DFT results

| Formula | Symmetry | Case | Functional | Result | expt. |
|---|---|---|---|---|---|
| WCo7Rh | Imm2 | - | DFT-PBEsol | net spin moment 0.86 μ_B/atom | - |
| beta-beryllium nitride | - | (10-10) slab, 9.8 Å film | DFT-HSE06 | calculated lowest direct band-gap energy E_dir 4.062 eV | Be3N2 (Ia-3): band gap 3.8 eV (film, ellipsometry) |